Li₅SiN₃ in Imm2; DFT-r2SCAN; volume: 8.4 Å³ per atom
AgBiF7 in Imma, bands: r2scan, kelvin: 600; r2SCAN+DMFT on the frontier bands at 600 K; instantaneous local moment along one axis by DMFT on the frontier bands: 0.99 μB
NaGeIrO₄ in P4₁22; DFT-r2SCAN; magnetic moment: 0.00 μB per atom
lutetium oxyiodide (LuOI) in P4/nmm; DFT-PBE; volume: 25.9 Å³ per atom; vs experiment: volume = 22.80 Å³/atom (293 K, diffraction)